DFT results

Within hybrid DFT (HSE06), RhNb2 [I4/mcm, no. 140] (remark: doubtful: it includes the strain energy of another functional's geometry) is found to have a ΔEf of -0.4 eV per atom. Within PBEsol+DMFT, a film, in (0001) orientation, of Al4Ir2Mn (approximately 13 Å thick, indexed in the ordered unit cell, with Sn on the outermost Al sites) is found to have a maximum PM-phase persistent d-shell moment of 2.985 μB and a maximum equal-time d-shell moment of 3.241 μB. Within MACE-MPA-0 (machine-learned potential), Bi4Rh [P4/nbm, no. 125] is found to have an elastic modulus C44 of 5.29 GPa, a Poisson's ratio (Voigt–Reuss–Hill average) of 0.380, a longitudinal wave speed cL in a polycrystal of 2.612 km/s, an aggregate shear-wave velocity VS of 1.150 km/s and an elastic-constant Debye temperature TD of 127.1 K. Within DFT (PBEsol), Mo substituting for Mn (next to 4 Co and 4 Mn) in inverse Heusler Mn2CoGa [F-43m] (1 in 16) (remark: doubtful) is found to have a lattice constant a of 5.681 angstrom, a mean distance between the dopant and its 8 nearest neighbours of 2.488 angstrom and a per-atom volume change ΔV/V0 of 0.949 %. Within r²SCAN-L, Zr substituting for Ir (ZrIr) in B2 AlIr (site fraction 1/16) is found to have a density of electronic states g(E) within roughly 0.4 eV on either side of the Fermi level of 0.449 states/eV per atom. Within DFT (r2SCAN), Cu5AgP [P4/mmm, no. 123] is found to have a density of electronic states g(E) within roughly 0.4 eV on either side of the Fermi level of 0.327 states/eV per atom. Within DFT (PBEsol), a neutral Co interstitial (Co(i)) in 4H-SiC (vs. pure elements, 72 atoms/cell) is found to have an energy of formation of 4.5 eV. Within HISS, antifluorite Mg2Ge(110) [Fm-3m, no. 225] (film thickness 13.5 Å) is found to have a calculated band-gap energy of 0.9 eV. Experimentally, bulk Mg2Ge (Fm-3m) has a band gap of 0.57 eV. La4BBrCl4(010) [C2/m, no. 12] (film thickness 8.2 Å) was studied in DFT (PBEsol), where its WF equals 2.3 eV. The (110) surface of Zn2SeTe [I-42d] (10.4 Å film) was studied in hybrid DFT (HSE06), where its calculated direct band gap equals 2.632 eV. In the lab, bulk ZnSe0.5Te0.5 (alloy, F-43m) shows a band gap of 2.3 eV. HfMg2O4(100) [C2/m, no. 12] (film thickness 15.8 Å) was studied in DFT (PBEsol), where its specific surface energy equals 0.8 J/m². Ga6P5As [C2] was studied in PET-OMAD-S (machine-learned potential), where its bulk modulus B equals 75 GPa. NiZr2P2(11-20) [P63/mmc, no. 194] (film thickness 3.7 Å) was studied in hybrid DFT (HSE06), where its WF equals 4.0 eV. Within DFT (LDA), Sc2Zr2Se3S3 [Pm] (remark: doubtful: it includes the strain energy of another functional's geometry) is found to have a ΔEf of -1.7 eV per atom. Ni substituting for Ir (NiIr) (next to 6 Al, 2 Ir and 3 Ta) in AlIrTa [P-62m, no. 189] (site fraction 1/9) was studied in DFT (r2SCAN), where its lattice constant a equals 7.413 angstrom, its unit-cell parameter c equals 2.915 angstrom, its mean distance between the dopant and its 11 nearest neighbours equals 2.663 angstrom and its per-atom volume change ΔV/V0 equals -0.722 %. Within DFT (r2SCAN), a neutral Ba-on-La antisite in BaLaAgS3 [C2/m] (36-atom cell, from the pure elements) is found to have an energy of formation of 2.3 eV. Au substituting for Rh (AuRh) in SnRhMg2 [P63/mmc, no. 194] (site fraction 1/8) was studied in r²SCAN+rVV10, where its ΔE_sub equals 0.3 eV. Within DFT (PBEsol), Ni substituting for Ru (NiRu) in marcasite-type RuN2 (site fraction 1/8) is found to have a ΔE_sub of 0.2 eV. Within DFT (LDA), the (100) surface of SrMgPt2Zn [I-4m2] (8.3 Å film) (remark: doubtful: it includes the strain energy of another functional's geometry) is found to have a specific surface energy of 1.4 J/m². Within MS1, a neutral Cu vacancy (VCu) (14-fold site) in Cu4TiMg [P4/mmm, no. 123] (24-atom supercell) is found to have a density of electronic states g(E) within roughly 0.4 eV on either side of the Fermi level of 0.489 states/eV per atom, a spin polarization near the Fermi level of 12.66 % and a maximum site-projected spin moment of 0.579 μB. C substituting for O (CO) (site 1 of 2) in orthorhombic perovskite ZrSrO3 [Pnma, no. 62] (site fraction 1/24) was studied in hybrid DFT (HSE06), where its calculated widest band gap in the vicinity of the Fermi level equals 2.180 eV, its calculated energy gap between occupied and unoccupied states equals 2.180 eV and its total spin magnetic moment of the cell equals 2 μB. Within DFT (LDA), Zr substituting for Ca (ZrCa) in Cu2CaO3 [Pmmn, no. 59] (site fraction 1/8) (remark: doubtful: it includes the strain energy of another functional's geometry) is found to have a ΔE_sub of -2.1 eV. NiY6Br10(001) [P-1, no. 2] (film thickness 8.3 Å) was studied in MS-B86bl (remark: doubtful: it includes the strain energy of another functional's geometry), where its specific surface energy equals 0.0 J/m². Within hybrid DFT (HSE06), SnNi3(100) [I4/mmm, no. 139] (film thickness 3.8 Å) is found to have a calculated band-gap energy of 0.0 eV. When bulk SnNi3 (P63/mmc) is measured, the band gap is 0 eV (metallic, no gap).